{"compound": "Co", "space_group": "Fm-3m, cubic", "method": "LAK", "density of states N(E) averaged over approximately EF ± 0.4 eV [states/eV per atom]": 0.582, "spin polarization P close to the Fermi level [%]": -63.37, "largest atomic spin magnetic moment [μ_B]": 1.889, "measured": "Co (cubic close-packed (fcc), nanocrystalline, Fm-3m): ordered moment = 1.8 μB (film, 21.6 nm, for Co, 300 K, SQUID magnetometry)"}
{"compound": "GaInSSe", "space_group": "R3m, rhombohedral", "system": "free-standing 2D crystal, 2 layers", "method": "r2SCAN+D4", "remark": "doubtful", "E_vac − E_CBM [eV]": 4.4}
{"compound": "(11-20)-oriented hexagonal MoP surface", "system": "6.4 Å film", "method": "PET-OMat-S (machine-learned potential)", "surface energy σ [J m-2]": 2.3}
{"compound": "(10-10)-oriented AlNiZr surface", "space_group": "P-62m, hexagonal", "system": "11.9 Å film", "method": "DFT-PBE", "density of states N(E) averaged over approximately EF ± 0.2 eV [states/eV per atom]": 0.718}
{"compound": "CdO", "space_group": "F-43m, cubic", "method": "DFT-PBEsol", "V/N [Å³ per atom]": 16, "measured": "CdO (Fm-3m): volume = 12.94 Å³/atom (diffraction)"}
{"compound": "ordered Sn0.5Ge0.25Si0.25", "space_group": "R3m, rhombohedral", "system": "gallium substituting for tin (Ga_Sn) (next to 1 Ge and 3 Si), 1 in 14", "method": "PET-OMat-S (machine-learned potential)", "substitution energy [eV]": 0.0}
{"compound": "AlMoRu2", "space_group": "Fm-3m, cubic", "system": "silicon substituting for aluminum (Si_Al), 1 in 8", "method": "DFT-PBE", "density of states N(E) averaged over approximately EF ± 0.4 eV [states/eV per atom]": 0.787}
{"compound": "(110)-oriented half-Heusler PtSbY surface", "system": "13.8 Å film", "method": "DFT-HSE06", "calculated band gap Eg [eV]": 0.2, "measured": "bulk PtSbY (F-43m): band gap = 0.16 eV (high-temperature resistivity)"}
{"compound": "Co2Ir", "space_group": "Immm, orthorhombic", "method": "SevenNet-l3i5 (machine-learned potential)", "bulk modulus B0 [GPa]": 225}
{"compound": "CN3Zr6", "space_group": "R3, rhombohedral", "system": "neutral carbon-on-nitrogen antisite (C_N) (site 3 of 3), 30-atom cell", "method": "DFT-r2SCAN", "density of states N(E) averaged over approximately EF ± 0.4 eV [states/eV per atom]": 0.548}
{"compound": "AlCu3FePd3", "space_group": "P-4m2, tetragonal", "system": "gallium substituting for copper (Ga_Cu) (next to 4 Al, 4 Cu and 4 Pd), 16.7% Ga", "method": "DFT-PBEsol", "density of states N(E) averaged over approximately EF ± 0.4 eV [states/eV per atom]": 0.633, "spin polarization P close to the Fermi level [%]": -53.40, "total spin magnetic moment of the cell [μ_B]": 6.843, "largest atomic spin magnetic moment [μ_B]": 3.060}
{"compound": "Pb8TeSSe6", "space_group": "P2/m", "method": "DFT-r2SCAN", "average bond length from S to its 6 closest atoms [angstrom]": 3.054, "average bond length from Te to its 6 closest atoms [angstrom]": 3.188}
{"compound": "GaInAsSb", "space_group": "R3m", "system": "(11-20) surface, 6.5 Å film", "method": "DFT-PBEsol", "ionisation energy [eV]": 4.8}
{"compound": "Ga3SbAs2", "space_group": "P3m1", "method": "DFT-PBE", "calculated highest occupied to lowest unoccupied eigenvalue gap [eV]": 0.000}
{"compound": "(11-20)-oriented ordered ZnSe0.5Te0.5 surface", "space_group": "P3m1, trigonal", "system": "4.2 Å film", "method": "PET-OMat-S (machine-learned potential)", "surface energy σ [J m-2]": 0.2}
{"compound": "ordered Mo0.5W0.5Te2", "space_group": "P-6m2, hexagonal", "system": "neutral tellurium vacancy (V_Te) (next to 3 W), 24-atom cell, from the pure elements", "method": "PET-OMat-S (machine-learned potential)", "remark": "doubtful: it includes the strain energy of another functional's geometry", "formation energy [eV]": 2.7}
{"compound": "MnN2O6", "space_group": "Pa-3, cubic", "system": "silver substituting for manganese (Ag_Mn), 1 in 4", "method": "DFT-PBEsol", "total spin magnetic moment of the cell [μ_B]": 14, "largest atomic spin magnetic moment [μ_B]": 4.273}
{"compound": "(001)-oriented ordered Ge0.5Si0.5O2 surface", "space_group": "C2, monoclinic", "system": "6.3 Å film", "method": "DFT-PBEsol", "surface energy σ [J m-2]": 1.3}
{"compound": "MoPt2", "system": "thin film exposing the (001) face, about 12 Å thick, with Ni for the outermost Pt", "method": "DFT-PBEsol", "average distance from each atom to its closest neighbor [angstrom]": 2.604, "thickness t measured between outermost atomic centres [angstrom]": 10.54, "separation between a replacement atom and the closest atom in the rest of the thin film [angstrom]": 2.494}
{"compound": "MgZnO2", "space_group": "R-3m", "system": "(11-20) surface, 6.1 Å film", "method": "DFT-PBE", "E_vac − E_CBM [eV]": 4.1}
{"compound": "(010)-oriented ordered Ta0.5Nb0.5As2 surface", "space_group": "Cm, monoclinic", "system": "6.7 Å film", "method": "DFT-HSE06", "calculated band gap Eg [eV]": 0.0}
{"compound": "CGe3SiSn3", "space_group": "P3m1, trigonal", "method": "DFT (LDA)", "remark": "doubtful: it includes the strain energy of another functional's geometry", "ΔHf [eV per atom]": 0.5}
{"compound": "In2Ga5AlN8", "space_group": "Pm", "system": "neutral Ga interstitial, 32-atom cell", "method": "DFT-PBE", "displacement d_max of the most displaced host atom [angstrom]": 0.870}
{"compound": "CdNaSb", "space_group": "Pnma, orthorhombic", "system": "tellurium substituting for antimony (Te_Sb), 25% Te", "method": "DFT-r2SCAN", "lattice parameter along the a axis [angstrom]": 7.837, "unit-cell parameter b [angstrom]": 4.697, "c [angstrom]": 8.901, "mean distance between the dopant and its 9 nearest neighbours [angstrom]": 3.243, "change in cell volume per atom [%]": 1.531}